GaAlAsSb in P3m1
functional: DFT (PBEsol)
theoretical maximum gap around the Fermi energy: 0.285 eV
theoretical ε(lowest unoccupied) − ε(highest occupied): 0.285 eV

calcite-type MgCO$_3$
functional: mBJ
theoretical maximum gap around the Fermi energy: 7.429 eV
theoretical ε(lowest unoccupied) − ε(highest occupied): 7.429 eV

Zn4GeSiO8 in I-4, neutral Zn interstitial, 28-atom cell
functional: DFT (PBEsol)
theoretical maximum gap around the Fermi energy: 2.290 eV
theoretical ε(lowest unoccupied) − ε(highest occupied): 2.290 eV

Sn$_2$PtS$_6$ in P$\bar{3}$m1, #164, V$_\text{Pt}^{0}$ defect, 36 atoms per supercell
functional: PBE0@PBE
theoretical maximum gap around the Fermi energy: 1.862 eV
theoretical ε(lowest unoccupied) − ε(highest occupied): 1.862 eV

Mo$_4$S$_3$Se$_5$ in P3m1, #156, V$_\text{S}^{0}$ defect (site 3 of 3), 36 atoms per supercell
functional: r²SCAN+D3(BJ)
theoretical maximum gap around the Fermi energy: 0.289 eV
theoretical ε(lowest unoccupied) − ε(highest occupied): 0.000 eV

MgZn$_3$O$_4$ in I$\bar{4}$2m, #121, In$_\text{Zn}$ defect (site 2 of 2), 1-in-12 replacement
functional: PBE+D3
theoretical maximum gap around the Fermi energy: 1.093 eV
theoretical ε(lowest unoccupied) − ε(highest occupied): 0.000 eV
observed: Mg0.25Zn0.75O (alloy, wurtzite, P63mc): band gap = 3.8 eV (film, 300 K, optical absorption)

GeSn3O8 in Immm, N substituting for O (site 3 of 3), 1 in 16
functional: DFT (r2SCAN)
theoretical maximum gap around the Fermi energy: 1.643 eV
theoretical ε(lowest unoccupied) − ε(highest occupied): 1.643 eV

ZnS in Cm, #8, V$_\text{S}^{0}$ defect (site 5 of 5), 30 atoms per supercell
functional: HSE06@PBE
theoretical maximum gap around the Fermi energy: 2.913 eV
theoretical ε(lowest unoccupied) − ε(highest occupied): 2.913 eV
observed: undoped ZnS (β (cubic)): band gap = 3.6 eV (direct)

Sr2H3I in P-3m1, neutral H vacancy (12-fold site), 24-atom cell
functional: DFT (PBEsol)
remark: doubtful: the moment doesn't fit the electron count, so bands are partly filled on this k-mesh
theoretical maximum gap around the Fermi energy: 1.741 eV
theoretical ε(lowest unoccupied) − ε(highest occupied): 0.000 eV

Ga$_2$PAs in Cm, #8, S$_\text{P}$ defect (site 2 of 2), doped with 12.5% sulfur
functional: rev-vdW-DF2
theoretical maximum gap around the Fermi energy: 0.738 eV
theoretical ε(lowest unoccupied) − ε(highest occupied): 0.000 eV
observed: undoped GaP0.5As0.5 (alloy, F-43m): band gap = 2.05 eV

rhombohedral BiAlO3 in R3c, Zn substituting for Al, 1 in 8
functional: DFT (PBEsol)
remark: doubtful: the moment doesn't fit the electron count, so bands are partly filled on this k-mesh
theoretical maximum gap around the Fermi energy: 2.805 eV
theoretical ε(lowest unoccupied) − ε(highest occupied): 0.000 eV

Zr$_3$GeO$_8$ in I$\bar{4}$2m, #121
functional: HSE06@PBE
theoretical maximum gap around the Fermi energy: 6.103 eV
theoretical ε(lowest unoccupied) − ε(highest occupied): 6.103 eV

LaYO3 in P3m1
functional: DFT (r2SCAN)
theoretical maximum gap around the Fermi energy: 4.480 eV
theoretical ε(lowest unoccupied) − ε(highest occupied): 4.480 eV

SnGeSSe in Pm, #6, In$_\text{Ge}$ defect (next to 3 S), 1-in-8 replacement
functional: optB86b-vdW
theoretical maximum gap around the Fermi energy: 0.406 eV
theoretical ε(lowest unoccupied) − ε(highest occupied): 0.000 eV

InGaS$_2$, V$_\text{S}^{0}$ defect (next to 3 In) in a sheet, 36 atoms per supercell
functional: hybrid DFT (HSE06)
theoretical maximum gap around the Fermi energy: 1.899 eV
theoretical ε(lowest unoccupied) − ε(highest occupied): 1.899 eV

Zr$_2$Sn$_2$S$_3$Se$_5$ in P1, #1, P$_\text{Se}$ defect (site 4 of 5), 1-in-10 replacement
functional: vdW-DF
theoretical maximum gap around the Fermi energy: 0.240 eV
theoretical ε(lowest unoccupied) − ε(highest occupied): 0.000 eV